rubidium palladium fluoride (RbPdF6) in #166; DFT-LDA; electronic density of states near the Fermi level (within about 0.2 eV) 1.283 states/eV per atom
Ca-Rh-Zn compound Ca2Rh3Zn in #166, +2% uniaxial strain along [0001]; PET-MAD-S 1.6 (machine-learned potential); average volume per atom 17.8 Å³/atom
C2H3InClN in #11, at 0.5 GPa; PET-OMat-S+D3(BJ) (machine-learned potential); average volume per atom 15.1 Å³/atom
Ta-Nb-Ru-Co compound TaNbRuCo3 in #160, +2.4% biaxial strain in the (11-20) plane, other dimensions held; MACE-MPA-0 (machine-learned potential); strain energy per atom 24.16 meV per atom; average in-plane stress (σ_xx + σ_yy)/2 (tensile > 0) 11.08 GPa
lanthanum manganese iridium phosphide (LaMnIrP2) in #22; PBEsol+DMFT; calculated bandgap 0.00 eV
cobalt magnesium aluminum silicide (Co6Mg3Al2Si) in #71, at 4.5 GPa; hybrid DFT (HSE06); calculated bandgap 0.00 eV
Ca-Cr-Rh compound CaCrRh2 in #123, at 9 GPa; WC; electronic density of states near the Fermi level (within about 0.2 eV) 0.761 states/eV per atom; average band velocity magnitude at E_F 3.323 10⁵ m/s; degree of spin polarisation around E_F 27.73 %; highest spin moment of any atom 1.665 Bohr magnetons
Ti-Co-Mg compound Ti2Co3Mg2 in #160, on the lattice of Ti2Co3Al2; DFT (r2SCAN); electronic density of states near the Fermi level (within about 0.2 eV) 0.543 states/eV per atom; degree of spin polarisation around E_F -1.59 %; highest spin moment of any atom 1.518 Bohr magnetons
double perovskite LiLa2TaO6, +1.2% shear strain between [100] and [010]; DD-RSH-CAM; calculated bandgap 6.90 eV
ordered Zr0.5Ti0.5O2 in #47, +1.2% uniaxial strain along [010]; rigid-ion Morse (force field); average volume per atom 11.8 Å³/atom
barium europium antimonide (Ba2EuSb2) in #164; WC; highest spin moment of any atom 6.852 Bohr magnetons
Mn-Au-Ag compound MnAu2Ag6 in #2; SevenNet-l3i5 (machine-learned potential); bulk elastic modulus 102 GPa
Sn2ZrSe5Te in P3m1, on the lattice of Sn2TiSe5Te; OFR2; electronic density of states near the Fermi level (within about 0.2 eV) 0.161 states/eV per atom
molybdenum boride (Mo3B4) in #71; r2SCAN-L; electronic density of states near the Fermi level (within about 0.2 eV) 0.448 states/eV per atom
strontium calcium platinum antimonide (SrCaPt4Sb4) in #99; hybrid DFT (HSE06); calculated bandgap 0.00 eV
BiSbSe2Te in #156; vdW-DF3-opt2; calculated lowest direct bandgap 0.481 eV; vs measured: BiSbSe2Te (tetradymite solid solution, R-3m): band gap = 0.3 eV (77 K, scanning tunneling spectroscopy)
rubidium silver hafnium selenide (Rb2Ag2HfSe4) in #21; hybrid DFT (HSE06); calculated bandgap 2.51 eV
LiKPb2Cl6 in R3; MS1; directional harmonic mean hole mass ⟨1/m_h*⟩⁻¹ 0.873 m₀
barium cadmium oxide (BaCdO2) in #123; HISS (remark: doubtful); calculated bandgap 0.98 eV
lanthanum silicide (LaSi3) in #221; GAM; average volume per atom 16.3 Å³/atom
Ta2TiVC3 in Cm; DFT (r2SCAN); formation enthalpy -0.81 eV per atom
barium tin telluride (Ba2SnTe3) in #15, -1.5% biaxial strain in the (001) plane; DFT (r2SCAN); average volume per atom 40.3 Å³/atom
ordered GeSe0.5Te0.5 in #8, -1.5% biaxial strain in the (001) plane; DFT (PBEsol); average volume per atom 23.6 Å³/atom
zinc nitride (ZnN6) in #5, -3% biaxial strain in the (001) plane; DFT (r2SCAN); average volume per atom 13.4 Å³/atom